Computed values

Crystal; Symmetry; Case; Method; Remark; Result; lab value
orthorhombic Au2InSb3; Imm2; -; PET-MAD-S 1.6 (machine-learned potential); -; lowest ω_opt(Γ) (< 0 if imaginary) 28.77 cm-1; -
monoclinic In4S3Se3; P2/m; +3% biaxial strain in (001), no Poisson relaxation; r2SCAN+D3(BJ); -; "E(ε) − E(0) 19.00 meV/atom; mean biaxial stress (tension positive) 3.921 GPa"; -
trigonal HfWTe4; P3m1; external pressure of 6 GPa; DFT-r2SCAN; -; calculated band gap 0.0 eV; -
tetragonal ZnPt; P4/mmm; at the lattice parameters of NiZn; DFT-PBE; -; "average nearest-neighbour interatomic distance 2.526 Å; Pt-site bond length averaged over the 12 nearest neighbours 2.588 Å"; -
Ga5PAs4; Cm; -; PET-OMat-S+D3(BJ) (machine-learned potential); -; lowest ω_opt(Γ) (< 0 if imaginary) 60.40 cm-1; -
L10 FePt; P4/mmm; -3% isotropic strain within the (110) plane; MEAM (force field); not the ground state; "E(ε) − E(0) 16.66 meV/atom; mean biaxial stress (tension positive) -7.273 GPa"; -
cubic barium zirconate; -; starting from the P4mm structure; DFT-PBE; -; calculated band gap 3.1 eV; band gap = 5.02 eV (powder, diffuse reflectance)
MgCdZn2S4; Amm2; -; SevenNet-l3i5 (machine-learned potential); -; formation enthalpy -0.9 eV/atom; -
α-SnO; P4/nmm; +1.6% biaxial strain in the (001) plane; revPBE+D3(BJ); -; lowest ω_opt(Γ) (< 0 if imaginary) 103.2 cm-1; -
Co3Au3Sb2; P4mm; -; DFT-PBEsol; -; total magnetic moment per atom 0.5 μ_B/atom; -
cubic cesium calcium bromide; -; external pressure of 6 GPa; RPBE; -; calculated band gap 4.7 eV; -
PbAl2HfO6; Imm2; -; DFT-PBE; -; maximum first-shell O–neighbour separation r_max 2.119 Å; -
trigonal Y2AsTe2S; P-3m1; -; SevenNet-0 (machine-learned potential); doubtful: it relaxed to a cell whose proportions differ from the given one's by over 8%; "single-crystal elastic constant C44 42.12 GPa; polycrystalline Poisson's ratio ν (Hill average) 0.345; aggregate compressional wave velocity V_P 4.383 km/s; transverse wave speed c_T in a polycrystalline solid 2.131 km/s; θ_D^el 239.8 K"; -
monoclinic PtHfS4; P2/m; +1% isotropic strain within the (100) plane; PET-OMAD-S+D3(BJ) (machine-learned potential); without LO-TO splitting; top zone-centre optical mode 349 cm-1; -
orthorhombic GeSi3O8; Cmmm; +2.25% shear deformation between [010] and [001]; DFT-PBEsol; -; calculated band gap 3.9 eV; -
Hf3Al3C5; P63/mmc; -; rev-vdW-DF2; -; DOS within ~0.4 eV of E_F 0.083 states/eV per atom; -